First-principles data

At the r²SCAN level, BiSF (P6₃mc, hexagonal) shows a volume per atom of 21.8 Å³ per atom.
According to GGA-PBEsol, AlGaZnS₂O₂ (C2, monoclinic) has an ε(0) of 8.5.
According to PET-OMAD-S (machine-learned potential), BaN₂ (I4/mmm, tetragonal) has a K0 of 64 GPa.
According to RS-DDH, Sn2TiO4 (P42/mbc) has a calculated smallest valence-to-conduction band gap at the same k-point of 2.134 eV. When it is measured, the band gap is 1.5 eV (powder, surface photovoltage spectroscopy).